DFT results

[PBEsol] orthorhombic ordered NiGe₀.₅Si₀.₅ [Pmc2₁], in the unit cell of Pt₂GeSi: electronic density of states near the Fermi level (within about 0.2 eV) = 0.389 states/eV per atom
[HSE03] tetragonal ordered Sr₀.₅Ca₀.₅TiO₃ [P4mm], in the unit cell of SrPbTi₂O₆: calculated E_g (direct) = 3.711 eV
[PET-OMat-S (machine-learned potential)] InH2F [P4/mmm], -0.75% uniaxial strain along [001]: strain energy = 0.577 meV atom⁻¹, axial stress under uniaxial loading (tensile positive) = -1.630 GPa
[RPBE] hexagonal Mn₅Si₃ [P6₃/mcm], -1% uniaxial deformation along [11-20]: calculated bandgap energy = 0.00 eV; vs expt.: unstrained Mn5Si3 (P63/mcm): band gap = 0 eV (metallic, no gap)
[PBEsol] monoclinic Co₄Ge₄SrZr [C2/m], +2.25% biaxial (010) strain at constant perpendicular cell length (remark: doubtful): strain energy = 13.73 meV atom⁻¹
[CHGNet 0.3.0 (machine-learned potential)] tetragonal As₂CdHfO₈ [I-4m2], under biaxial strain of -2.4% in the (001) plane: strain energy = 8.189 meV atom⁻¹, mean biaxial stress (tension positive) = -4.824 GPa
[GFN1-xTB (tight binding)] tetragonal Ge [I4/mmm]: volume per atom = 25.5 Å3/atom; vs expt.: Ge (Fd-3m): volume = 22.64 Å³/atom (298 K, diffraction)
[PBEsol] hexagonal LiS₃SeTeY₃ [P-6]: lattice constant a = 9.307 Å, unit-cell parameter c = 4.260 Å, theoretical density = 2.995 g/cm^3, mean nearest-neighbour (NN) spacing = 2.508 Å
[PBE] monoclinic GeN₄SiSn [Pm], under biaxial strain of +4.5% in the (100) plane: directional harmonic mean hole mass ⟨1/m_h*⟩⁻¹ = 1.341 mₑ, strain energy = 43.32 meV atom⁻¹, mean biaxial stress (tension positive) = 11.42 GPa
[PBE] trigonal Mg₂O₃Zn [P-3m1]: volume per atom = 9.9 Å3/atom
[PBE+U] orthorhombic GdGe₄Y₂ [Cmcm]: lattice constant a = 4.095 Å, unit cell dimension b = 10.77 Å, unit-cell parameter c = 14.35 Å
[r2SCAN] Co3Se4 [C2/m] (remark: doubtful: it includes the strain energy of another functional's geometry): formation energy = -0.27 eV per atom; vs expt.: Co0.75Se (alloy, γ): formation enthalpy = -71.4 kJ/mol (873 K result recalculated to 298 K with estimated heat capacity, isopiestic vapour pressure)